| compound | space group | observed | functional | remark | result |
|---|---|---|---|---|---|
| trigonal Mn₄Nb₂O₉ | P3̄c1 | ordered moment = 5 μB (ordered corundum, for Mn) | r2SCAN | - | largest site-resolved magnetic moment 4.10 μB; saturation magnetisation μ_0M_s 0.00 T; lowest energy among non-FM spin configurations, referenced to FM -70 meV per magnetic atom |
| tetragonal La₂SmSi₂ | P4/mbm | - | r2SCAN+rVV10 | 4f moments left out; the magnetic order is undecided | largest site-resolved magnetic moment 0.13 μB; saturation magnetisation μ_0M_s 0.06 T; Fermi-level spin polarization magnitude 22 % |
| orthorhombic Y₁₁Mg₉Ni₄ | Cmmm | - | r2SCAN | the magnetic order is undecided | largest site-resolved magnetic moment 0.17 μB; saturation magnetisation μ_0M_s 0.02 T; Fermi-level spin polarization magnitude 2 %; lowest energy among non-FM spin configurations, referenced to FM 0.0 meV per magnetic atom |
| Mn3WO6 | R-3 | Mn3WO6 (Ni3TeO6-type, R3): ordered moment = 4.4 μB (for Mn, 5 K, neutron powder diffraction) | r2SCAN+U | the magnetic order is undecided | largest site-resolved magnetic moment 4.14 μB; saturation magnetisation μ_0M_s 0.49 T; lowest energy among non-FM spin configurations, referenced to FM -13 meV per magnetic atom |
| rhombohedral La₂NiOsO₆ | R3̄ | - | r2SCAN | - | largest site-resolved magnetic moment 1.59 μB; saturation magnetisation μ_0M_s 0.00 T; lowest energy among non-FM spin configurations, referenced to FM -41 meV per magnetic atom |
| hexagonal chromium triiodide (CrI₃) | P6₃/mcm | CrI3 (R-3): ordered moment = 3 μB (for Cr, 4 K, neutron powder diffraction); CrI3 (phase not stated): saturation magnetisation = 0.269 T (1.5 K) | r2SCAN+U+rVV10 | - | largest site-resolved magnetic moment 3.12 μB; saturation magnetisation μ_0M_s 0.00 T; lowest energy among non-FM spin configurations, referenced to FM -7 meV per magnetic atom |
| CaNi3(CO3)4 | R32 | - | r2SCAN+U | the magnetic order is undecided | largest site-resolved magnetic moment 1.72 μB; saturation magnetisation μ_0M_s 0.12 T; lowest energy among non-FM spin configurations, referenced to FM -1 meV per magnetic atom |
| L10 platinum manganese | - | ordered moment = 4.3 μB (tetragonal, for Mn, 290 K) | r2SCAN | - | largest site-resolved magnetic moment 4.05 μB; saturation magnetisation μ_0M_s 0.00 T; Fermi-level spin polarization magnitude 0.00 %; lowest energy among non-FM spin configurations, referenced to FM -182 meV per magnetic atom |
| calcite-type iron borate | R3̄c | ordered moment = 4.7 μB (for Fe, 77 K), saturation magnetisation = 0.0115 T (300 K, weak net magnetisation of antiferromagnet) | HSE06 | - | largest site-resolved magnetic moment 4.10 μB; saturation magnetisation μ_0M_s 0.00 T; lowest energy among non-FM spin configurations, referenced to FM -101 meV per magnetic atom |
| cubic Laves phase ZrCo₂ | - | - | r2SCAN | - | largest site-resolved magnetic moment 1.39 μB; saturation magnetisation μ_0M_s 0.56 T; Fermi-level spin polarization magnitude 33 %; lowest energy among non-FM spin configurations, referenced to FM 47 meV per magnetic atom |
| tetragonal GdCuAl₃ | I4mm | - | r2SCAN | the magnetic order is undecided | largest site-resolved magnetic moment 7.11 μB; saturation magnetisation μ_0M_s 0.91 T; Fermi-level spin polarization magnitude 18 %; lowest energy among non-FM spin configurations, referenced to FM -1 meV per magnetic atom |
| YSc2Rh | Pnma | - | r2SCAN | - | largest site-resolved magnetic moment 0.08 μB; saturation magnetisation μ_0M_s 0.07 T; Fermi-level spin polarization magnitude 11 % |
| triclinic Gd₂AsO₅ | P1̄ | - | r2SCAN | the magnetic order is undecided | largest site-resolved magnetic moment 6.86 μB; saturation magnetisation μ_0M_s 0.00 T; lowest energy among non-FM spin configurations, referenced to FM -3 meV per magnetic atom |
| rhombohedral Y₆RuO₁₂ | R3̄ | - | r2SCAN | the magnetic order is undecided | largest site-resolved magnetic moment 1.10 μB; saturation magnetisation μ_0M_s 0.09 T; lowest energy among non-FM spin configurations, referenced to FM 1 meV per magnetic atom |
| monoclinic Y₃U₂O₁₀ | C2/m | - | r2SCAN | the magnetic order is undecided | largest site-resolved magnetic moment 0.49 μB; saturation magnetisation μ_0M_s 0.06 T; lowest energy among non-FM spin configurations, referenced to FM 0.0 meV per magnetic atom |
| cubic BaMn₄Cl₁₂ | Im3̄ | - | r2SCAN+U+rVV10 | - | largest site-resolved magnetic moment 4.21 μB; lowest energy among non-FM spin configurations, referenced to FM 44 meV per magnetic atom |